First-principles data

DFT (r2SCAN) gives Ti4VFe3 [P4/mmm] a mean atomic volume of 13.4 Å³ per atom.
r²SCAN+U gives orthorhombic Li₂VCl₄ [Cmmm] a mean atomic volume of 19.4 Å³ per atom.
DFT (r2SCAN) gives tetragonal NaPuW₂O₈ [I-4] a mean atomic volume of 13.3 Å³ per atom.
DFT (r2SCAN) gives Sr2CaCu9 [R-3m] a mean atomic volume of 16.8 Å³ per atom.
DFT (r2SCAN) predicts that tetragonal Mn₅B₂P [I4/mcm] has a mean atomic volume of 9.9 Å³ per atom.
r²SCAN+rVV10 predicts that monoclinic Sr₃P₂F [C2/c] has a mean atomic volume of 26.2 Å³ per atom.
r²SCAN+rVV10 gives monoclinic Cd(NH₃)₂F₂ [C2/m] a mean atomic volume of 8.5 Å³ per atom.
r²SCAN+rVV10 predicts that triclinic BaBiNpO₂ [P1] has a mean atomic volume of 25.6 Å³ per atom.
r²SCAN+rVV10 gives triclinic C₁₂H₁₉BiCl₂N₂ [P-1] a mean atomic volume of 10.4 Å³ per atom.
r²SCAN+rVV10 gives trigonal RbGaHfBr₆ [P-31c] a mean atomic volume of 36.5 Å³ per atom.
r²SCAN+rVV10 predicts that Ag3Br4 [I41/amd] has a mean atomic volume of 27.2 Å³ per atom.
DFT (r2SCAN) gives PtAs [P-3m1] a mean atomic volume of 19.4 Å³ per atom.
DFT (r2SCAN) gives tetragonal CsSb₄F₁₃ [I-4] a mean atomic volume of 17.4 Å³ per atom. Measurements on CsSb4F13 (I4/m) find a volume of 17.51 Å³/atom (diffraction).
r²SCAN+rVV10 predicts that Y5RuBi2 [Pnma] has a mean atomic volume of 27.7 Å³ per atom.
r²SCAN+U gives CaCo(CO3)2 [R-3] a mean atomic volume of 10.7 Å³ per atom.
r²SCAN+rVV10 gives monoclinic BaBi₂S₄ [Cc] a mean atomic volume of 26.9 Å³ per atom.
r²SCAN+rVV10 predicts that triclinic C₁₅H₈FNO₂ [P-1] has a mean atomic volume of 9.7 Å³ per atom.
DFT (r2SCAN) gives monoclinic La₂Ta₃Ge₄ [P2₁/c] a mean atomic volume of 20.1 Å³ per atom.
DFT (r2SCAN) gives La2Ir4BiSb3 [P-4m2] a mean atomic volume of 22.4 Å³ per atom.
DFT (r2SCAN) gives hexagonal Ca₆InN₅ [P6₃/mcm] a mean atomic volume of 18.5 Å³ per atom.
r²SCAN+rVV10 gives triclinic C₇H₁₁NO₄S [P-1] a mean atomic volume of 8.8 Å³ per atom. In experiments on C7H11NO4S (P-1), the volume is 9.32 Å³/atom (296 K, diffraction).
r²SCAN+rVV10 predicts that monoclinic KAgSrCl₄ [P2₁/m] has a mean atomic volume of 27.6 Å³ per atom.
DFT (r2SCAN) predicts that Na2TmReN4 [Pmn21] has a mean atomic volume of 15.7 Å³ per atom.
DFT (r2SCAN) gives tetragonal Fe₃Sn [I4/mmm] a mean atomic volume of 13.9 Å³ per atom. In experiments on Fe3Sn (P63/mmc), the volume is 13.98 Å³/atom (diffraction).